First-principles data

ordered Zr<sub>0.5</sub>Ti<sub>0.5</sub>O<sub>2</sub> (I-4m2), (100) surface, 5.8 Å thin film | DFT (PBE) | EA: 4.06 eV
ordered Sn<sub>0.1875</sub>Si<sub>0.1875</sub>Ge<sub>0.625</sub> (Imm2) | DFT (PBEsol) (remark: doubtful: it includes the strain energy of another functional's geometry) | heat of formation: 0.06 eV/atom
Ge3SSeTe (Cm) | DFT-LDA (remark: doubtful) | hole effective mass m<sub>h</sub>* harmonically averaged over directions: 0.072 mₑ
fcc Ag, (001) surface, 12.4 Å thin film | DFT-LDA (remark: doubtful: it includes the strain energy of another functional's geometry) | surface energy σ: 1.23 J m-2 [experimental value: Ag (Fm-3m): mean surface energy = 1.12 J/m² (solid at melting point)]
CuZn2As2O8 (P-1), (001) surface, 6.3 Å film | r2SCAN+D3(BJ) | ionization potential (IP): 7.84 eV
ordered BiSbSe<sub>0.5</sub>Te<sub>2.5</sub>, ultrathin sheet | revPBE+D3(BJ) (remark: doubtful) | ionization potential (IP): 5.07 eV
ordered In<sub>0.75</sub>Al<sub>0.125</sub>Ga<sub>0.125</sub>N (Cm) | mBJ | hole effective mass m<sub>h</sub>* harmonically averaged over directions: 0.412 mₑ
γ-Y2Si2O7 (P21/c), (010) surface, 16.2 Å film | PET-OMat-S+D3(BJ) (machine-learned potential) | surface energy σ: 1.22 J m-2
wurtzite ZnO (P63mc), (10-10) surface, 11.4 Å film | r2SCANh+D4 | ionization potential (IP): 6.56 eV [experimental value: ionisation energy = 7.82 eV ((10-10) face)]
Ga2Al2GeO8 (C2/m), (001) surface, 22.9 Å film | DFT (PBEsol) | surface energy σ: 1.55 J m-2
MnGa (P2<sub>1</sub>3), (001) surface, 9.4 Å thin film | DFT (PBEsol) | total magnetic moment per atom: 1.25 μB per atom
face-centered cubic Co, substitutional C impurity, 1 out of 27 | DFT (PBE) | substitutional energy: 2.07 eV
monoclinic Cr<sub>5</sub>Te<sub>8</sub> | HSE06 hybrid DFT | maximum spin magnetic moment on a single atom: 3.290 μB
LaCeO3 (P3m1), neutral La vacancy, 30-atom cell | DFT (PBEsol) | total spin magnetic moment of the cell: 3 μB | maximum spin magnetic moment on a single atom: 0.508 μB
MgO (R-3m), neutral vacancy on the O sublattice, (111) biaxial strain ε = -2.4%, 32-atom cell, Mg-rich limit | SevenNet-l3i5 (machine-learned potential) | ΔE<sub>f</sub>: 1.76 eV
TaMo (Cmmm), (100) surface, 9.7 Å thin film | DFT (PBE) | surface energy σ: 3.24 J m-2
ordered Sn<sub>0.375</sub>Si<sub>0.625</sub> (P-43m) | HSE06 hybrid DFT | calculated largest E<sub>g</sub> near the Fermi energy: 1.016 eV | calculated HOMO-LUMO energy gap ΔE<sub>HL</sub>: 1.016 eV
Ni<sub>4</sub>AuCuSn<sub>2</sub> (R-3m), neutral vacancy on the Ni sublattice (next to 1 Au, 3 Cu, 6 Ni and 4 Sn), 32-atom supercell, referenced to the pure elements | r2SCAN meta-GGA | ΔE<sub>f</sub>: -0.09 eV
HfVH<sub>4</sub> (R-3m), neutral vacancy on the H sublattice (10-fold site), 24-atom supercell, referenced to the pure elements | MACE-MPA-0 (machine-learned potential) | ΔE<sub>f</sub>: 0.63 eV
ordered Hf<sub>0.75</sub>Zr<sub>0.25</sub>S<sub>1.25</sub>Se<sub>0.75</sub> (Pm), I-on-S substitution (site 3 of 5), 1 out of 10 | PBE+D3(BJ) | substitutional energy: 0.71 eV
Pt<sub>2</sub>CoNiGa<sub>3</sub>Al<sub>3</sub> (Pm) | r2SCAN meta-GGA (remark: doubtful: it includes the strain energy of another functional's geometry) | heat of formation: -0.63 eV/atom
Ge4STe3 (Cm), neutral S vacancy, 32-atom cell | r2SCAN meta-GGA | average outward displacement of the defect's nearest neighbors: -0.710 Å | maximum host-atom displacement: 2.350 Å
WC-type VN, (11-20) surface, 4.1 Å thin film | DFT (PBE) | E<sub>vac</sub> − E<sub>F</sub>: 3.97 eV [experimental value: VN (Fm-3m): work function = 3.56 eV]
ordered SnS<sub>1.5</sub>Se<sub>0.5</sub> (P3m1), Cl-on-S substitution (site 1 of 3), 1 out of 12 | PBE+D3(BJ) | calculated largest E<sub>g</sub> near the Fermi energy: 0.470 eV | calculated HOMO-LUMO energy gap ΔE<sub>HL</sub>: 0.000 eV
NiCuZn2 (Pmmm), (110) surface, 4.2 Å film | vdW-DF-C09 (remark: doubtful) | DOS within ~0.2 eV of E<sub>F</sub>: 0.550 states/eV per atom
ordered Cd<sub>0.5</sub>Zn<sub>0.5</sub>Te (R3m), (11-20) surface, 9.0 Å thin film | PET-OMat-S (machine-learned potential) | surface energy σ: 0.18 J m-2
Cr<sub>5</sub>Te<sub>5</sub>S<sub>3</sub> (Cm) | DFT (PBEsol) | volumetric mass density: 5.903 g cm⁻³ | average nearest-neighbour interatomic distance: 2.451 Å | lattice constant a: 12.04 Å | b-axis length: 7.407 Å | unit-cell parameter c: 8.233 Å | ∠(a, c) of the conventional cell: 130.3 degrees
CrWB<sub>2</sub> (Amm2), (010) surface, 9.1 Å thin film | rVV10 (remark: doubtful) | DOS within ~0.2 eV of E<sub>F</sub>: 0.627 states/eV per atom
NaSb<sub>3</sub>F<sub>10</sub> (P6<sub>3</sub>), As-on-Sb substitution, 1 out of 6 | HSE06@PBE | calculated largest E<sub>g</sub> near the Fermi energy: 6.208 eV | calculated HOMO-LUMO energy gap ΔE<sub>HL</sub>: 6.208 eV [experimental value: undoped NaSb3F10 (P63): band gap = 5.0 eV]
Ta<sub>2</sub>NbCN<sub>2</sub> (Amm2), (010) surface, 18.3 Å thin film | MACE-MPA-0 (machine-learned potential) | surface energy σ: 2.52 J m-2
ordered Sn<sub>0.5</sub>Ge<sub>0.5</sub>S<sub>0.5</sub>Se<sub>1.5</sub> (Pm), ultrathin sheet, 1 ML | rev-vdW-DF2 (remark: doubtful) | ionization potential (IP): 5.90 eV
BN (P-6m2), ultrathin sheet, 2 monolayers | rVV10 | average nearest-neighbour interatomic distance: 1.453 Å | z<sub>max</sub> − z<sub>min</sub> of the atomic positions: 3.357 Å | mean spacing of neighbouring layers: 3.356 Å